First-principles data

## h-ZrRuP, -1% equibiaxial strain in (11-20)
PET-OMAD-S (machine-learned potential) results
mean atomic volume: 14.7 Å³ per atom

## Y3C (R-3m)
SG4 results
formation energy per atom: -0.17 eV per atom

## WAu4 (I4/m), +2% [100] uniaxial strain
DFT (r2SCAN) results
remark: doubtful: the average over energy may be far from the value at the Fermi level itself, and can even change the other way
DOS within ~0.2 eV of E_F: 0.900 states/eV per atom

## t-LaVO4, +2% [100] uniaxial strain
optB88-vdW results
remark: doubtful
directional harmonic mean hole mass ⟨1/m_h*⟩⁻¹: 1.568 m0

## In3Ga4AlAs8 (Pm), +1% biaxial strain in the (010) plane
CAM-B3LYP results
calculated electronic band gap: 2.84 eV

## C4HN5 (P21/c), +1.6% equibiaxial strain in (010)
vdW-DF-cx results
calculated electronic band gap: 4.06 eV

## Pd3NiAu2 (P4/mmm), ferromagnetic (110) planes stacked antiferromagnetically
DFT-PBEsol results
DOS within ~0.4 eV of E_F: 1.114 states/eV per atom
maximum spin magnetic moment on a single atom: 0.682 μ_B
energy with respect to the ferromagnetically initialized state: 44.39 meV per Ni atom

## HfTi2PdNi3P4 (Pm)
DFT (r2SCAN) results
DOS within ~0.4 eV of E_F: 0.338 states/eV per atom

## YSc5AlN7 (R3m)
DFT (r2SCAN) results
electron band mass: 0.27 m0

## Zr3SiN (Cmcm)
DFT-PBEsol results
DOS within ~0.2 eV of E_F: 0.451 states/eV per atom
VRH shear modulus G: 102.7 GPa
VRH Young's modulus: 257.3 GPa
Voigt-Reuss-Hill Poisson ratio ν_VRH: 0.253
polycrystalline longitudinal sound velocity: 6.924 km/s
v_t (polycrystal): 3.983 km/s

## TiMo4Cu (F-43m)
DFT-PBEsol results
remark: without LO-TO splitting
highest phonon wavenumber at q = 0 (without LO–TO splitting): 343 1/cm

## Pt16BiSb (C2/m)
DFT (r2SCAN) results
θ_D from elastic constants: 196.8 K

## MgZn5Se6 (P-62m)
DFT (r2SCAN) results
directional harmonic mean hole mass ⟨1/m_h*⟩⁻¹: 0.297 m0

## AgBC4PN3 (R3m), -1.2% [11-20] uniaxial strain
DFT (r2SCAN) results
remark: doubtful
electron band mass: 3.06 m0

## Cs2H2Te (C2/c)
DD-r2SCANH results
calculated direct gap E_g,dir: 4.831 eV

## WInOBr4 (C2/m), -4.5% biaxial (100) strain at constant perpendicular cell length
rev-vdW-DF2 results
average nearest-neighbor distance: 2.416 Å
minimum distance from W to its nearest neighbors: 1.818 Å
largest W–ligand distance in the first coordination shell: 1.818 Å

## Hf2ZrTiO8 (P-42m), +1% biaxial strain in the (001) plane
DFT-PBEsol results
remark: without LO-TO splitting
highest phonon wavenumber at q = 0 (without LO–TO splitting): 723 1/cm

## Sb2RuFeO6 (Cm), -1.5% [100] uniaxial strain
DFT-PBEsol results
DOS within ~0.2 eV of E_F: 0.654 states/eV per atom
spin polarization P close to the Fermi level: -36.36 %
maximum spin magnetic moment on a single atom: 3.667 μ_B
strain energy: 0.931 meV per atom
stress along the uniaxial loading direction (positive for tension): -1.458 GPa

## Mn6GaGe (P4/mmm), -1% equibiaxial strain in (100)
HSEsol results
DOS within ~0.2 eV of E_F: 0.352 states/eV per atom
spin polarization P close to the Fermi level: 20.83 %
maximum spin magnetic moment on a single atom: 4.411 μ_B

## Au5AgSb (P4/mmm), -3% equibiaxial strain in (100)
DFT (r2SCAN) results
lattice constant c: 8.007 Å
mass per unit volume: 14.84 g/cc
average nearest-neighbor distance: 2.838 Å
minimum distance from Sb to its nearest neighbors: 2.805 Å
largest Sb–ligand distance in the first coordination shell: 2.865 Å
(100) out-of-plane strain: 4.685 %

## NbMo (Imm2)
PET-OMAD-S (machine-learned potential) results
lowest zone-center optical phonon frequency (negative if imaginary): 97.27 1/cm

## BaGe3O4 (P-62c), +2.4% equibiaxial strain in (10-10)
DFT-PBEsol results
electron band mass: 0.49 m0

## CdZn5S6 (R3)
DFT (r2SCAN) results
calculated electronic band gap: 2.49 eV

## MgLi2GeS4 (I-42m), in the unit cell of MgLi2SnS4
DFT-PBEsol results
θ_D from elastic constants: 331.8 K

## Mg2GaAl3O8 (R3m)
evGW0@r2SCAN results
calculated direct gap E_g,dir: 6.862 eV

## bronze-phase TiO2, +0.5% [100] uniaxial strain
DFT (r2SCAN) results
a-axis lattice constant: 12.27 Å
b-axis lattice constant: 3.737 Å
lattice constant c: 6.555 Å
mass per unit volume: 3.692 g/cc
average nearest-neighbor distance: 1.856 Å
minimum distance from O to its nearest neighbors: 1.770 Å
experiment: TiO2 (C2/m): a = 12.179, b = 3.741, c = 6.525 Å (powder, diffraction, on the paper's own axes); unstrained TiO2 (TiO2(B), monoclinic, C2/m): density = 3.73 g/cm³

## UAgP2 (I4/mmm)
DFT (LDA) results
remark: doubtful
formation energy per atom: -0.51 eV per atom

## Hf2Sn (P63/mmc)
DFT (r2SCAN) results
single-crystal elastic constant C33: 252.8 GPa
single-crystal elastic constant C44: 49.85 GPa
Voigt-Reuss-Hill Poisson ratio ν_VRH: 0.286
polycrystalline longitudinal sound velocity: 4.034 km/s
v_t (polycrystal): 2.209 km/s
θ_D from elastic constants: 264.5 K

## VP (I41md)
PET-OMAD-S (machine-learned potential) results
bulk modulus B: 183 GPa

## Sc5Pt4Sn (P4/mmm)
vdW-DF results
DOS within ~0.2 eV of E_F: 0.669 states/eV per atom

## Fe2Pd3Pt2Ni (Amm2)
EAM (force field) results
mean atomic volume: 13.5 Å³ per atom

## Sc2Ni2Ge3 (Cmcm), -1% equibiaxial strain in (001)
DFT (r2SCAN) results
DOS within ~0.4 eV of E_F: 0.433 states/eV per atom
strain energy: 2.446 meV per atom
half-trace of the in-plane stress tensor (compression negative): -2.491 GPa